Computed values

## ordered CaTe0.8S0.2 (Immm, #71)
DFT (r2SCAN) results
V/N: 30.6 Å3/atom

## CdAlSbTe (R3m, #160)
G0W0@HSE06 results
lowest direct QP gap from one-shot GW starting from HSE06: 2.02 eV
minimum direct gap minus fundamental gap (G0W0 on HSE06): 0.00 eV

## SrAlIO6 (P-31c)
diffusion Monte Carlo on cohesion (with LDA's fixed nodes, against r²SCAN) results
diffusion Monte Carlo correction to the cohesive energy: -0.08 eV atom⁻¹

## Zr2Ti3Ge4 (Pnma, #62)
DFT (r2SCAN) results
bulk modulus: 141 GPa

## MnSc2Se2S2 (Cm, #8)
the RPA on the spins' coupling (on r²SCAN+U's orbitals) results
RPA ferromagnetic stabilization energy: -7 meV per magnetic atom

## Nb4CoSi (P4/mcc, #124), (1 1 0) surface plane, spin-restricted
DFT (r2SCAN) results
E_surf: 2.74 J m⁻²

## orthorhombic barium digermanide
derived from G0W0@HSE06 results
G₀W₀ quasiparticle gap opening relative to HSE06: 0.25 eV

## Ca2PdSi (P21/m, #11)
DFT (r2SCAN) results
ΔEf: -0.67 eV atom⁻¹

## Fe4Al3Si (P4/mmm, #123), spin-restricted
DFT (r2SCAN) results
V/N: 11.1 Å3/atom

## Dy5Ni2Sb (I4/mcm, #140)
DFT (r2SCAN) results
ΔEf: -0.59 eV atom⁻¹

## HgGeS (P21/m, #11), (0 0 1) surface plane
r²SCAN+rVV10 results
E_surf: 0.22 J m⁻²

## Ti3SnN (Cmcm, #63)
DFT (r2SCAN) results
total magnetic moment per atom: 0.00 μB/atom

## Li2BaGeSe4 (I-42m, #121)
r²SCAN+rVV10 results
ΔEf: -1.34 eV atom⁻¹

## ScTaN2 (P63/mmc, #194)
DFT (r2SCAN) results
shear modulus: 212 GPa
elastic modulus (E): 512 GPa

## sodium aluminum hydroxycarbonate (NaAl(CO3)(OH)2) (Imma, #74)
AFQMC on cohesion (with the RPA's size correction) results
auxiliary-field QMC cohesive energy E_coh: 5.06 eV atom⁻¹
correlation fraction of the cohesive energy (E_coh^corr/E_coh): 33 %

## Y4AuAl12 (Im-3m, #229), (2 1 1) surface plane
DFT (r2SCAN) results
E_surf: 1.34 J m⁻²

## sodium azide (NaN3) (R-3m, #166)
DFT (r2SCAN) results
ΔEf: -0.13 eV atom⁻¹
expt.: formation enthalpy = 21.7 kJ/mol (298.15 K)

## C9H11O2N3S (Cc, #9)
r²SCAN+D4 results
bulk modulus: 12 GPa

## Fe3Co2 (R-3m, #166)
PBEsol+DMFT at 600 K with a fixed double counting results
spectral weight on magnetic ions normalised to the total at the poorer edge of the DMFT energy gap, assigned 0 if there is no gap or a broad band sets it: 0.00 %
DMFT lasting moment m averaged over the Fe sites: 2.17 Bohr magnetons

## Ni2V8O15 (C2/c, #15)
r²SCAN+U results
ΔEf: -2.29 eV atom⁻¹

## CaMgS2 (R-3m, #166)
r²SCAN+rVV10 results
density: 2.66 g cm⁻³
energy above the convex hull of competing phases: 27 meV atom⁻¹
cohesive energy (E_coh): 4.61 eV atom⁻¹

## Cd2Ge2Sb3N (C2, #5)
DFT-PBEsol results
ΔEf: 0.14 eV atom⁻¹

## ZrIrSb (F-43m, #216)
hybrid DFT (HSE06) results
computed Eg: 2.08 eV
expt.: optical gap = 1.9 eV (diffuse reflectance)

## Cd2SiTe4 (I-42m, #121), temperature: 300, doping: 20
r²SCAN's bands with HSE06's correction to the gap (with spin-orbit coupling) results
computed CBM − VBM energy difference with spin-orbit interaction (negative for overlap): 2.18 eV